Simulation summary

HSE06 gives the (100) surface of Fe2PdNi (space group I4/mmm) (3.6 Å film) a calculated band gap of 0.00 eV.
HSE06 predicts that hexagonal Ca₂Zn₃Al (space group P6₃/mmc, No. 194) has a calculated band gap of 0.00 eV.
HSE06 predicts that monoclinic Co₂Pt₄Ni₃ (space group C2/m, No. 12) has a calculated band gap of 0.00 eV.
HSE06 predicts that the (010) face of monoclinic WIrRh (space group P2₁/m, No. 11) (t_film = 10.8 Å) has a calculated band gap of 0.00 eV.
Experimentally, Sb2SSe2 (alloy, Pnma) has a band gap of 1.25 eV (nanostructure, optical absorption). LDA (VWN) predicts that Sb2SSe2 (space group Cm) has a calculated band gap of 0.35 eV.
r2SCAN gives the (100) face of monoclinic ScZr₂Au₆ (space group C2/m, No. 12) (t_film = 6.5 Å) a calculated band gap of 0.00 eV.
HISS gives hexagonal La₆PdIn₂ (space group P-62m, No. 189) a calculated band gap of 0.00 eV.
r2SCAN+SOC gives the (101) surface of Nb4ZnSi (space group P4/mcc) (5.9 Å film) a calculated band gap of 0.00 eV.